First-principles data

rutile SnO2 in P4_2/mnm, (001)-plane biaxial strain: -1.5%; PET-MAD-S 1.6 (machine-learned potential); orientation-averaged phonon thermal conductivity at 300 K: 43.09 W/(m·K); lattice thermal conductivity perpendicular to the c axis at 300 K: 37.40 W/(m·K); κph ∥ c at 300 K: 54.49 W/(m·K); average lattice thermal conductivity of the isotopically pure crystal at 300 K: 45.56 W/(m·K) [expt.: unstrained SnO2 (P42/mnm): thermal conductivity 0.302 W/(cm K) (ceramic, 310.5 K, 98 wt% SnO2, bulk density 6.56 g/cm3); unstrained SnO2 (rutile, P42/mnm): thermal conductivity 55 W/(m K) (in the basal plane); unstrained SnO2 (tetragonal, P42/mnm): thermal conductivity 51.4 W/(m K) (single crystal, along c, 298 K, laser flash)]
2H-SiC, uniaxial [0001] strain of +2.4%, laterally clamped; GGA-PBEsol; mean nearest-neighbour (NN) spacing: 1.893 angstrom; smallest first-neighbour distance of carbon: 1.893 angstrom; maximum first-shell bond length around carbon: 1.933 angstrom
K2S in Fm-3m, +3% uniaxial strain along [111], other dimensions held; HSE06@PBE; theoretical E_gap: 3.26 eV
Ta2AsP in P-6m2; GGA-PBEsol; DOS near EF (about ±0.2 eV): 0.147 states/eV per atom; polycrystalline shear modulus in the Voigt-Reuss-Hill approximation: 125.5 GPa; Hill Young's modulus EH: 311.8 GPa; elastic tensor component C11: 288.2 GPa; elastic tensor component C12: 115.1 GPa; elastic tensor component C13: 160.1 GPa
KLaO2 in R-3m; BLYP; average volume per atom: 19.6 Å3/atom [expt.: volume 18.49 Å³/atom (diffraction)]
YGaN2 in P-4m2; GGA-PBE; me*: 0.22 m_0
hexagonal YSi2; LDA; DOS near EF (about ±0.2 eV): 0.621 states/eV per atom; average electron speed at the Fermi level: 6.490 10⁵ m/s
Be2C in Fm-3m, +3% biaxial strain in the (001) plane; PET-OMat-S (machine-learned potential); orientation-averaged phonon thermal conductivity at 300 K: 72.89 W/(m·K); lattice thermal conductivity perpendicular to the c axis at 300 K: 75.18 W/(m·K); κph ∥ c at 300 K: 68.31 W/(m·K); average lattice thermal conductivity of the isotopically pure crystal at 300 K: 73.54 W/(m·K) [expt.: unstrained Be2C (cubic, Fm-3m): thermal conductivity 21 W/(m K) (293 K)]